Computed values

| formula | symmetry | system | expt. | theory | average volume per atom [A^3/atom] |
|---|---|---|---|---|---|
| ordered Hg₀.₅Zn₀.₅S | P3m1, no. 156 | biaxially strained by -0.8% in the (0001) plane | - | PET-OMAD-S+D3(BJ) (machine-learned potential) | 21.2 |
| tetragonal Ruddlesden-Popper Sr₃Hf₂O₇ | I4/mmm, no. 139 | biaxially strained by -1.6% in the (001) plane | - | r²SCAN | 14.4 |
| Sr₂Sc₂CAs₂ | P-6m2, no. 187 | - | - | GGA-PBEsol | 24.8 |
| Cd₄Mn₂Se₃Te₃ | Pm, no. 6 | - | - | GGA-PBE | 31.5 |
| MgMnSe₂ | P-4m2, no. 115 | at 0.5 GPa | - | GGA-PBE | 25.5 |
| AuCu3Sn4 | P2/m | +3% uniaxial strain along [100] | - | vdW-DF-cx | 20.3 |
| copper tantalum telluride | P-43m, no. 215 | - | - | GGA-PBEsol | 25.2 |
| AgHP₂O₆ | R32, no. 155 | - | - | PBE+D3(BJ) | 8.0 |
| ordered Mg₀.₄Zn₀.₆O | Imm2, no. 44 | -1% strain applied along the [100] axis | - | MACE-MPA-0 (machine-learned potential) | 12.3 |
| Heusler MnCo₂Ge | - | - | - | GGA-PBEsol | 11.3 |
| Lu₂YAl₃O₉ | Cmmm, no. 65 | - | - | SevenNet-l3i5 (machine-learned potential) | 10.1 |
| Nb₃AsP₂ | C2, no. 5 | biaxially strained by +1.6% in the (001) plane | - | r²SCAN | 16.9 |
| ordered Zr₀.₅Ti₀.₅O₂ | Cm, no. 8 | biaxially strained by -1.2% in the (010) plane | - | rigid-ion Morse (force field) | 13.4 |
| aluminum | R-3c, no. 167 | - | Al (Fm-3m): volume = 16.60 Å³/atom (diffraction) | GGA-PBEsol | 16.7 |
| NbTi₂W₃N₆ | P3m1, no. 156 | at 5 GPa | - | MACE-MPA-0 (machine-learned potential) | 10.0 |
| MoSeTe | P3m1, no. 156 | - | - | LDA | 22.1 |
| Ca₂SrTi₃O₉ | Amm2, no. 38 | - | - | GGA-PBEsol | 11.6 |
| molybdenum diphosphide | C2/m, no. 12 | biaxially strained by +1.5% in the (001) plane | - | GGA-PBE | 15.1 |
| MgInAlO₄ | R3m, no. 160 | +1.2% strain applied along the [0001] axis | - | GGA-PBEsol | 11.3 |
| MgCdGe₂P₄ | I-4, no. 82 | - | - | GGA-PBEsol | 22.0 |
| ordered CdS₀.₆₂₅Se₀.₃₇₅ | Pm, no. 6 | - | - | LDA | 25.2 |
| PbMgFeH₆ | F-43m, no. 216 | at 4 GPa | - | revPBE | 9.2 |
| LaZn2Pt3 | Cmmm | - | - | GGA-PBEsol | 17.7 |
| Sc₂AlBiO₆ | R3, no. 146 | biaxially strained by +1% in the (0001) plane | - | PET-MAD-S 1.6 (machine-learned potential) | 11.7 |
| ordered Ta₀.₅Nb₀.₅Co₃ | Fm-3m, no. 225 | - | - | r²SCAN | 11.7 |
| B2 RuGa | Pm-3m | - | volume = 13.64 Å³/atom (diffraction) | r²SCAN | 13.5 |
| TiTaMo₆ | P4/mmm, no. 123 | at 1.5 GPa | - | EAM (force field) | 15.9 |
| Al₂MnCo | P4/mmm, no. 123 | - | - | PET-OMat-S (machine-learned potential) | 12.3 |
| InGaAlSb₃ | P3m1, no. 156 | - | - | GGA-PBEsol | 30.8 |
| TiMo₄Cr₃N₈ | P3m1, no. 156 | at 8 GPa | - | GGA-PBEsol | 8.9 |
| GeSn2 | I-4m2 | - | - | GGA-PBE | 32.3 |
| Hf5As5O2 | C2/m | - | - | MACE-MPA-0 (machine-learned potential) | 17.1 |